First-principles data

| Crystal | Space group | Case | Method | Remark | Result | experiment |
|---|---|---|---|---|---|---|
| Cd2GeO6Si | R-3, no. 148 | ordered R-3 structure with 100% unlike-atom pairs | DFT-PBEsol | - | formation energy -1.83 eV per atom | - |
| AlAs3Ga4P2 | Imm2, no. 44 | biaxially strained by -2.4% in the (010) plane | hybrid DFT (HSE06) | - | onset of strong absorption (10 per μm) 3.046 eV; reflectance at 589 nm 28.72 %; refractive index at 589 nm 3.310; refractive index at 193 nm 1.953; extinction coefficient at 193 nm 2.979 | - |
| Hg3Se4Te2Zn3 | P3m1, no. 156 | biaxially strained by +1% in the (0001) plane | DFT (r2SCAN) | - | energy relative to the unstrained cell 1.453 meV/atom; mean in-plane stress, positive in tension 0.859 GPa | - |
| Ba3O8Pb5 | I4mm, no. 107 | - | DFT (LDA) | doubtful: it relaxed to a cell whose proportions differ from the given one's by over 8% | mean electron effective mass 0.85 electron masses | - |
| Cu8Sn3 | C2/m, no. 12 | - | DFT (r2SCAN) | - | formation energy 0.10 eV per atom | - |
| CoHg4Y5 | P4/mmm, no. 123 | - | HSE03 | - | theoretical band gap 0.00 eV | - |
| InAlPAs | Pmm2 | - | DFT-PBEsol | - | lowest optical phonon at the zone centre (negative if imaginary) 75.76 cm⁻¹ | - |
| SrSc2S3O | Cmc21 | +1.5% biaxial strain in the (001) plane | DFT-PBEsol | - | energy relative to the unstrained cell 3.064 meV/atom; mean in-plane stress, positive in tension 1.778 GPa | - |
| shcherbinaite (O5V2) | - | - | rVV10 | - | mean electron effective mass 2.73 electron masses | - |
| STe2Zn3 | P1, no. 1 | - | DFT-PBEsol | - | volume 22.4 Å³ per atom | - |
| tetragonal WO3 | P4/ncc | -0.75% uniaxial strain along [001] | PET-OMAD-S (machine-learned potential) | - | volume 13.6 Å³ per atom | unstrained WO3 (P4/ncc): volume 13.74 Å³/atom (diffraction) |
| BrCl3CrO | P1, no. 1 | - | rev-vdW-DF2 | - | volume 21.2 Å³ per atom | - |
| CrS2Sn | R-3m, no. 166 | spin-parallel state | DFT-PBEsol | - | net magnetic moment 0.72 μB per atom | - |
| ordered Al0.5Ga0.5Se | Cm, no. 8 | - | rVV10 | - | hole mass (harmonic mean over directions) 0.245 m_e; shear modulus (Hill average) 16.70 GPa; Young's modulus (Hill average) 42.42 GPa; Poisson's ratio (Hill average) 0.270 | - |
| Ni3AuSn2Sb | Cm | - | DFT-PBEsol | without LO-TO splitting | highest zone-center phonon frequency 239 cm⁻¹ | - |
| C14 Co2Ta | - | [11-20] axis strained uniaxially by +3% | DFT (LDA) | - | density of states within about 0.4 eV of the Fermi level 1.454 states/eV per atom | - |